At the r²SCAN+rVV10 level, TlCuSe (space group P4/nmm) shows a volume of 22 Å³/atom. According to r²SCAN+U, alpha-Cu2O7V2 has a largest altermagnetic splitting of 0.11 eV, a mean altermagnetic splitting of 0.015 eV and a lead of the best altermagnetic order over the best other of 2.2 meV per magnetic atom. According to r²SCAN+rVV10, CdF6Mg2 (space group R-3, #148) has a volume of 12 Å³/atom. According to r²SCAN, CrCuRbS3 (space group Cmcm, #63) has a formation energy of -0.9 eV/atom. At the r²SCAN+rVV10 level, AsIZn2 (space group I-42d, #122) shows a net magnetic moment of 0.0 μB/atom. According to HSEsol, Cd3KLiS4 (space group R3m, #160) has a formation energy of -1.0 eV/atom. At the GGA-PBE level, SnS2O7 (space group P21) shows a density of 2.51 g/cm³, an energy above competing phases of 24 meV/atom and a cohesive energy of 4.38 eV/atom. At the GGA-PBE level, BeO5SrY2 (space group I4/mcm, #140) shows a formation energy of -3.2 eV/atom. At the r²SCAN+rVV10 level, Mn3O6Tl (space group C2/m, #12) shows a shear modulus of 45 GPa and a Young's modulus of 116 GPa. At the r²SCAN+rVV10 with independent particles and G0W0's gap, at long wavelengths level, spinel CdIn2S4 (gap: G0W0, wavelength: 480, thickness: 500) shows a long-wave refractive index by independent particles of 2.46 and a long-wave birefringence by independent particles of 0.000. Measurements on it find a refractive index of 2.55. According to r²SCAN+rVV10, CoCuTe4 (space group P21/c, #14) has a formation energy of -0.1 eV/atom. According to r²SCAN+rVV10, Eu(OH)Cl·2H2O (space group P21, #4) has a density of 3.47 g/cm³, an energy above competing phases of 53 meV/atom and a cohesive energy of 3.92 eV/atom. According to PET-MAD, harmonic (on a structure that the potential relaxed and DFT didn't), BaCl4Li2 (space group I-42m, #121) has a lowest optical phonon at Γ (negative if imaginary) by a learned potential of 90 cm⁻¹, a highest phonon at Γ without the LO shift by a learned potential of 291 cm⁻¹, a lowest phonon among the waves that double the cell (negative if imaginary) by a learned potential of 42 cm⁻¹, a most imaginary phonon (negative, or 0 if there is none) by a learned potential of 0 cm⁻¹, a top of the phonon spectrum by a learned potential of 350 cm⁻¹ and a mean phonon frequency by a learned potential of 162 cm⁻¹. At the GGA-PBE level, BeC2N2 (space group P-43m, #215) shows a net magnetic moment of 0.0 μB/atom. According to HSE, F5Hg2In (space group C2/m, #12) has a computed band gap of 3.6 eV. At the GGA-PBE level, BRe3 (space group Pnma, #62) shows a volume of 13 Å³/atom. When BRe3 (Cmcm) is measured, the volume is 12.21 Å³/atom (diffraction). At the r²SCAN level, Bi4Pr3Pt3 (space group I-43d, #220) shows a formation energy of -1.0 eV/atom. At the HSE level, Cu2Li4S3 (space group Cmcm, #63) shows a computed least direct gap of 3.10 eV. According to r²SCAN+U, with Eu²⁺ and U = 5 eV, Cu2Eu3P3 (space group R-3m, #166) has a position of the lowest empty 4f level by r2SCAN+U of 9.3 eV and a position of the highest filled 4f level by r2SCAN+U of -0.7 eV. According to GGA-PBE, CuMn2Ni4Rh (space group I4/mmm, #139) has a formation energy of -0.1 eV/atom. According to GGA-PBE, NdRuB2 (space group Pnma) has a formation energy of -0.4 eV/atom. At the r²SCAN+D4 level, C12N8S2 (space group Cmcm, #63) shows a net magnetic moment of 0.0 μB/atom. At the r²SCAN level, Hf2Ir9Nb3Ni6 (space group R-3m, #166) shows a net magnetic moment of 0.0 μB/atom. At the G0W0@r²SCAN level, MgO7S2 (space group P212121, #19) (start: r²SCAN) shows a least direct gap by G0W0 from r2SCAN of 9.81 eV and an excess of the least direct gap over the band gap by G0W0 from r2SCAN of 0.00 eV. At the GGA-PBE level, HoI5Pb2S (space group P-3m1, #164) (remark: 4f moments left out) shows a net magnetic moment of 0.0 μB/atom. According to r²SCAN+rVV10, Hf2TeBr6 (space group P-1) (no spin) has a volume of 32 Å³/atom. According to r²SCAN+rVV10, Ba2CrMn3P4 (space group P42/mcm, #132) has a volume of 21 Å³/atom. At the r²SCAN+rVV10 level, Br3Cr2Se (space group Cc, #9) shows a density of 4.75 g/cm³ and a cohesive energy of 3.38 eV/atom. At the r²SCAN level, delafossite CuInO2 (space group R-3m) shows a density of 6.39 g/cm³, an energy above competing phases of 17 meV/atom and a cohesive energy of 4.32 eV/atom. At the r²SCAN level, MoP8 (space group C2/m, #12) shows a formation energy of -0.2 eV/atom. At the r²SCAN level, HfLuOs2 (space group Fm-3m, #225) (spin polarisation off) shows a formation energy of -0.5 eV/atom. At the GGA-PBE level, Zr2Os3Si (space group P63/mmc) (no spin) shows a density of 13.15 g/cm³, a cohesive energy of 7.53 eV/atom and a states at Fermi level of 1.09 per eV per atom.